1. PaV2Si2C (P4/mmm, #123): DFT-r2SCAN average volume per atom 14 Å³/atom
2. SrCaLaIn5As6 (P3m1, #156): r²SCAN+rVV10 average volume per atom 28 Å³/atom
3. TiGe2O4 (P42/mbc): DFT-r2SCAN average volume per atom 14 Å³/atom
4. triclinic CuWO4 (P-1): r²SCAN+U average volume per atom 11 Å³/atom [measured: volume = 11.02 Å³/atom (diffraction)]